DFT results

Crystal	Symmetry	Case	Method	Result	measured
SrPbF4	R-3m	-	GW (G0W0 from PBEsol)	calculated bandgap energy 7.01 eV	-
ordered Mg0.5Zn0.5O	P3m1, no. 156	-	PBE+D3(BJ)	calculated direct gap E_g,dir 1.812 eV	Mg0.5Zn0.5O (alloy, P63mc): band gap 4.5 eV (film)
B2 Ga1 Sn1	R-3m, no. 166	external pressure of 7.5 GPa	LDA (VWN)	near-Fermi-level density of states (DOS, window half-width ≈ 0.2 eV) 0.371 states/eV per atom; avg. Fermi velocity v_F 11.85 10⁵ m/s	-
Co1 Ge1 Pt3 Si3	Pm, no. 6	under uniaxial strain of +1.5% in the [100] direction, other dimensions fixed	PBE	mean nearest-neighbour (NN) spacing 2.409 Å; minimum distance from Ge to its nearest neighbors 2.449 Å; longest Ge–X distance (X = first-shell neighbor) 2.681 Å	-
ordered HgSe0.4Te0.6	Cm, no. 8	-	MACE-MPA-0+D3(BJ) (machine-learned potential)	lowest optical phonon frequency at Γ (imaginary shown as negative) 20.34 cm^-1	-
O8 Si3 Zr1	Cmmm, no. 65	-	LDA	Θ_D (elastic) 928.0 K	-
hawleyite (CdS)	-	-	PBEsol	bulk modulus B_0 61 GPa	CdS (P63mc): bulk modulus 62 GPa
Pt	-	-	PBE	bulk modulus B_0 250 GPa	bulk modulus 278 GPa (compressibility)